DFT results

emplectite BiCuS2 (+2.4% (001) biaxial strain) was studied in PBEsol+U, where its mean electron effective mass equals 0.38 electron masses.

the titanium zirconium oxide Ti3ZrO8 in No. 115 was studied in DFT (LDA) (remark: doubtful), where its hole mass (harmonic mean over directions) equals 1.027 m_e.

Within DFT (PBE), a 2D sheet of ScSbS3 (remark: doubtful) is found to have an ionization potential of 5.33 eV.

ZrGeTe4 in No. 36 was studied in DFT (r2SCAN), where its mean electron effective mass equals 0.37 electron masses.

the tin germanide SnGe in No. 6 was studied in DFT (PBEsol), where its shortest distance from Ge to its first shell of neighbours equals 2.479 Å and its longest distance from Ge to its first shell of neighbours equals 2.668 Å.

Within CHGNet 0.3.0 (machine-learned potential), RuNi3 in Pmmn (+1.12% shear strain between [001] and [100]) is found to have an energy relative to the unstrained cell of 0.194 meV/atom and a shear stress of 0.492 GPa.

the tantalum tungsten molybdenum phosphide TaW2MoP4 in No. 25 (+3% [100] uniaxial strain) was studied in DFT (PBE), where its lattice constant a equals 3.358 Å, its lattice constant b equals 6.422 Å, its lattice constant c equals 5.617 Å, its density equals 10.54 g/cm³, its mean distance to the nearest neighbour equals 2.475 Å and its shortest distance from W to its first shell of neighbours equals 2.478 Å.

the magnesium cadmium zinc oxide MgCd2ZnO4 in No. 156 (+2.4% (10-10) biaxial strain) was studied in hybrid DFT (HSE06) (remark: doubtful: the step to a band edge, which was taken from another method's bands, may not hold here), where its calculated band gap equals 1.41 eV.

Within SevenNet-l3i5 (machine-learned potential), Co2CS in No. 31 (-0.5% (010) biaxial strain) (remark: doubtful: it relaxed to a cell whose proportions differ from the given one's by over 8%) is found to have an energy relative to the unstrained cell of 0.340 meV/atom and a mean in-plane stress, positive in tension of -0.999 GPa.

Within HSE06@PBE, the gallium aluminum nitride Ga5AlN6 in No. 8 (+1.6% (001) biaxial strain) is found to have a calculated band gap of 3.33 eV.

zinc metasilicate (ZnSiO3) in No. 12 was studied in PET-MAD-S 1.6+D3(BJ) (machine-learned potential), where its lowest optical phonon at the zone centre (negative if imaginary) equals 111.7 cm⁻¹.

Within rVV10, the tungsten molybdenum telluride WMoTe4 in No. 6 (applied [010]–[001] shear of +3%) is found to have a density of states within about 0.4 eV of the Fermi level of 0.331 states/eV per atom, an energy relative to the unstrained cell of 1.535 meV/atom and a shear stress of 0.598 GPa.

Within DFT (PBEsol), intermetallic LaCu in No. 221 (lattice parameters set to LaAg values) is found to have a density of states within about 0.2 eV of the Fermi level of 1.063 states/eV per atom, a mean Fermi velocity of 4.335 10⁵ m/s, a shear modulus (Hill average) of 15.31 GPa, a Young's modulus (Hill average) of 40.07 GPa, an elastic constant C11 of 56.18 GPa and an elastic constant C12 of 24.24 GPa.

Within RPBE, a 2D sheet of Sn2SO (remark: doubtful) is found to have an electron affinity of 3.41 eV.

Within DFT (r2SCAN), Ti3Rh5 in Pbam is found to have a longest distance from Rh to its first shell of neighbours of 2.996 Å.

Within WC, the indium gallium aluminum phosphide InGaAl4P6 in No. 21 (remark: doubtful) is found to have a mean electron effective mass of 0.34 electron masses.

GeSSe in No. 156 was studied in DFT (LDA) (remark: without LO-TO splitting), where its highest zone-center phonon frequency equals 379 cm⁻¹.

Within r2SCAN+D3(BJ), the lithium copper bromide Li2CuBr3 in No. 164 (remark: doubtful) is found to have a hole mass (harmonic mean over directions) of 2.051 m_e.

Within DFT (PBEsol), In6P3As2Sb in No. 115 (under 6 GPa) is found to have a lattice constant a of 4.160 Å, a lattice constant c of 17.59 Å, a density of 5.748 g/cm³, a mean distance to the nearest neighbour of 2.521 Å, a shortest distance from P to its first shell of neighbours of 2.496 Å and a longest distance from P to its first shell of neighbours of 2.497 Å.

A 2D sheet of Sb3GaSe4Te2 (strained +0.5% along both in-plane axes) was studied in DFT (PBE) (remark: doubtful: the k-points may have missed a band edge, or a crossing of bands), where its ionization potential equals 5.08 eV.

GaAl2As3 in P3m1 (-2% biaxial strain in the (11-20) plane) was studied in DFT (PBEsol), where its volume equals 22.4 Å³ per atom.

Experimentally, unstrained PbF2 (Pnma) has a volume of 16.01 Å³/atom (diffraction). Within vdW-DF-cx, orthorhombic lead fluoride (+2.4% (001) biaxial strain) is found to have a volume of 16.5 Å³ per atom.

the magnesium zinc oxide MgZn2O3 in No. 36 (-3% (001) biaxial strain) was studied in PBE+D3(BJ), where its mean electron effective mass equals 0.23 electron masses.

Within DFT (PBE), In2NAs in No. 156 (-1% (0001) biaxial strain) is found to have a volume of 22.0 Å³ per atom.

CdGe2Cl6 in No. 164 was studied in rVV10, where its lowest optical phonon at the zone centre (negative if imaginary) equals 21.28 cm⁻¹.

Within DFT (r2SCAN), B2NAs in No. 38 (remark: doubtful: it includes the strain energy of another functional's geometry) is found to have a formation energy of 0.07 eV per atom.

TiAlGeN in No. 187 (under 1.5 GPa) was studied in rev-vdW-DF2, where its change in volume equals -3.348 %.

Ga2SeS in P-6m2 was studied in PET-OMAD-S+D3(BJ) (machine-learned potential), where its lowest optical phonon at the zone centre (negative if imaginary) equals 24.85 cm⁻¹.

the platinum nickel silicide PtNiSi in No. 156 was studied in DFT (LDA) (remark: doubtful: it includes the strain energy of another functional's geometry), where its formation energy equals -0.54 eV per atom.

Within rev-vdW-DF2, Ca2K2Cl5Br in No. 65 is found to have a formation energy of -2.37 eV per atom.

In experiments on InAs (F-43m), the shear modulus is 28 GPa and the Young's modulus is 74 GPa. wurtzite InAs in P63mc was studied in GFN1-xTB (tight binding), where its shear modulus (Hill average) equals 14.69 GPa, its Young's modulus (Hill average) equals 40.35 GPa, its elastic constant C11 equals 73.50 GPa, its elastic constant C12 equals 44.43 GPa, its elastic constant C13 equals 37.92 GPa and its elastic constant C33 equals 91.01 GPa.

Within SevenNet-0 (machine-learned potential), the cesium rubidium lead bromide CsRbPb2Br6 in No. 123 is found to have a formation energy of -1.39 eV per atom.